[DFT (r2SCAN)] tetragonal Ti3Ga in I4/mmm: E_f = -0.34 eV/atom
[DFT (r2SCAN)] trigonal potassium tetratitanate in P-3c1, face: (0 0 1) (remark: with most of the surface rearranged): contribution of {0001} to the surface area of the equilibrium crystal shape (ECS) = 42 %
[DFT (PBEsol)] Mg13Cd4Al12 in I-43m: density = 3.15 g/cm^3, energy above the lowest-energy combination of other phases = 57 meV atom⁻¹, DOS at the Fermi level = 0.31 per eV per atom
[DFT (r2SCAN)] NbNi3 in P21/m: shear modulus μ = 90 GPa, elastic modulus (E) = 238 GPa
[r²SCAN+rVV10] hexagonal Ti6Au3Tl in P-6m2 (remark: the magnetic order is undecided): magnetic moment per atom = 0.00 μB/atom
[DFT (r2SCAN)] hexagonal La4CoNi16Ru3 in P-6: E_f = -0.16 eV/atom
[r²SCAN+rVV10] NiAs-type MgTe in P63/mmc, (21-30) surface: surface energy per unit area = 0.60 J/m^2
[r²SCAN+U] cubic Sc3TiO6 in Ia-3 (remark: the magnetic order is undecided): magnetic moment per atom = 0.10 μB/atom
[the study of adsorption in HSE06 (starting from r²SCAN's structures)] Ti2AlSi3 in Amm2, (001) surface (remark: on one of two sides that nearly tie): HSE06 adsorption energy of H = 0.26 eV, HSE06 adsorption energy of N = -0.64 eV, E_ads(H) − E_ads(N) (HSE06) = 0.90 eV
[hybrid DFT (HSE06)] garnet-type Ca3Zn3Te2O12: computed smallest direct gap = 4.23 eV
[HSE06 with spin-orbit coupling where it matters, at 300 K] defect chalcopyrite CdAl2Te4: hole density-of-states effective mass (HSE06) = 0.58 m0
[hybrid DFT (HSE06)] tetragonal ordered Mg0.5Zn0.5O in P4/mmm: computed bandgap = 3.50 eV; vs experiment: Mg0.5Zn0.5O (alloy, P63mc): band gap = 4.5 eV (film)